First-principles data

OFR2 predicts that a neutral O vacancy (next to 4 Mg and 2 Mn) in Mg6CrMnO8 [P4/mmm] (32-atom cell) has a density of states within about 0.4 eV of the Fermi level of 0.140 states/eV per atom, a spin polarisation near the Fermi level of -26.46 %, a net spin moment of the cell of 16.99 μB and a largest spin moment on one atom of 4.219 μB.
r²SCANh predicts that a substitutional Hg impurity at the Al site in AlGa3N2P2 [Amm2] (1 out of 4) has a computed gap between filled and empty levels of 0.000 eV.
HSE predicts that the (100) surface of HfCuSi2 [P4/nmm] (3.7 Å film) has a density of states within about 0.2 eV of the Fermi level of 0.259 states/eV per atom.
HSE gives Au9Mg2 [C2/m] (remark: doubtful: it includes the strain energy of another functional's geometry) a formation energy of -0.30 eV per atom.
GGA-PBEsol gives a neutral Sc vacancy (next to 1 Au, 3 S and 2 Se) in Sc4AuSeS2 [P2/m] (32-atom cell, from the pure elements) a formation energy of 1.83 eV.
GGA-PBEsol gives a neutral Sb antisite on the Zr site (14-fold site) in IrSb2Zr6 [P31m] (simulation box of 27 atoms) a density of states within about 0.4 eV of the Fermi level of 0.727 states/eV per atom.
PBEsol+DMFT predicts that a substitutional Ni impurity at the W site (6-fold site) in As3W2 [C2/m] (1 out of 12) has a largest lasting moment of a d shell in the paramagnet of 0.107 μB and a largest instantaneous moment of a d shell of 1.021 μB.
HSE predicts that the (110) surface of La2Rh2Ga [Cmce] (10.1 Å film) has a computed band gap of 0.00 eV.
GGA-PBEsol predicts that a neutral vacancy on the Pt sublattice (next to 2 Pd, 8 Pt and 2 Ru) in PdPt6Ru [P4/mmm] (simulation box of 32 atoms) has a density of states within about 0.4 eV of the Fermi level of 1.373 states/eV per atom.
PET-OMat-S (machine-learned potential) gives Mg3IrCu [Cmcm] a formation energy of -0.22 eV per atom.
r²SCAN predicts that AsBaPPd2 [I4/mmm] has a lattice constant a of 4.482 Å and a lattice constant c of 20.46 Å.
r²SCAN predicts that Ge2NSc6 [Fm-3m] has a volume of 18.5 Å³ per atom.
GGA-PBEsol gives a (100) slab of Cu3O5Sr2 [Cmmm] (film thickness 5.8 Å) a work function of 3.96 eV.
HSEsol predicts that a (010) slab of BiBrO2Sr [P2_1/m] (film thickness 10.6 Å) has an electron affinity of 1.83 eV.
r²SCAN gives a (10-10) slab of BaGa5 (thickness ≈ 8 Å, Au substituted for the outermost Ga) a work function of 3.84 eV.
HSE gives powellite (CaMoO4) a computed band gap of 5.05 eV. In the lab, it shows a band gap of 3.79 eV (tetragonal scheelite, powder, UV-vis diffuse reflectance).
BEEF-vdW gives BaGeLi2O4 [I-42m] a mean electron effective mass of 0.48 electron masses.
GGA-PBEsol predicts that neutral interstitial N in Ca2N3V [Cmc2_1] (36-atom cell, chemical potentials of the pure elements) has a formation energy of 1.60 eV.
SevenNet-l3i5 (machine-learned potential) predicts that a neutral Ta vacancy in Ti5Ta2Pd [Fmm2] (32-atom cell, from the pure elements) (remark: doubtful) has a formation energy of 1.02 eV.
GGA-PBEsol gives a (11-20) slab of Fe5Pt [R-3m] (film thickness 5.8 Å) (remark: not the ground state) a density of states within about 0.2 eV of the Fermi level of 1.111 states/eV per atom, a spin polarisation near the Fermi level of -34.84 % and a largest spin moment on one atom of 3.003 μB.
r²SCAN gives NaLiMgCoF6 [R3] an elastic Debye temperature of 492.7 K.
r²SCAN gives a neutral vacancy on the Au sublattice (site 2 of 2) in Au3Ba2Cu [Fmmm] (simulation box of 36 atoms) a density of states within about 0.4 eV of the Fermi level of 0.393 states/eV per atom.
LC-ωPBE gives Al3In4N7 [I-4m2] a computed widest gap near the Fermi level of 7.057 eV and a computed gap between filled and empty levels of 7.057 eV.
r²SCAN+SOC predicts that Ta15Sc2Nb13C15 [Cm] (far pair) has a density of states within about 0.4 eV of the Fermi level of 0.394 states/eV per atom.